First-principles data

## InAgTe4 (space group P-1, #2)
MACE-MPA-0 (machine-learned potential) results
VRH shear modulus G: 11.40 GPa
polycrystalline Young's modulus (Hill): 29.78 GPa
ν_VRH: 0.307
longitudinal sound speed in the polycrystalline material: 2.506 km/s
transverse sound velocity v_t of the polycrystalline aggregate: 1.324 km/s
θ_D from the mean sound velocity: 139.9 K

## La2GeS5 (space group Pbam, #55), neutral lithium interstitial, 32-atom simulation cell, with respect to the elemental phases
hybrid DFT (HSE06) results
remark: doubtful: it includes the strain energy of another functional's geometry
formation enthalpy: -2.11 eV

## Ni3ZrGe2Si2 (space group Pm, #6), neutral germanium vacancy (6-fold site), calculated in a cell of 32 atoms
r2SCAN+SOC results
electronic DOS in a window of about ±0.4 eV centered on the Fermi energy: 0.441 states/eV per atom

## AlMn2Mo, slab cut parallel to the (110) plane, thickness ≈ 8 Å, Sn substituted for the outermost Al
DFT (r2SCAN) results
remark: doubtful
electronic DOS in a window of about ±0.2 eV centered on the Fermi energy: 0.846 states/eV per atom
spin polarization near E_F: 14.19 %
largest on-site spin moment: 3.001 μ_B

## Bi2OS2 (space group Cmc21), Sn substituting for Bi (3-fold site), 1 in 12
DFT (r2SCAN) results
computed widest DOS gap near the Fermi level E_F: 0.686 eV
computed energy of the lowest unoccupied state relative to the highest occupied state: 0.241 eV
expt.: Bi2OS2 (P4/nmm): optical gap 0.99 eV (from a Tauc plot that assumes a direct transition, at an unstated temperature, by diffuse reflectance, on a powder)

## NiWO4 (space group P21/c), (010) surface, 7.0 Å film
DFT (PBEsol) results
largest on-site spin moment: 1.507 μ_B

## YNi3Al2 (space group Cmmm)
LAK results
electronic DOS in a window of about ±0.4 eV centered on the Fermi energy: 0.684 states/eV per atom

## CaPdBi, (100) film, about 11 Å thick (on the ordered crystal's own axes), with Sb for the outermost Bi
HSE12 results
electronic DOS in a window of about ±0.2 eV centered on the Fermi energy: 0.218 states/eV per atom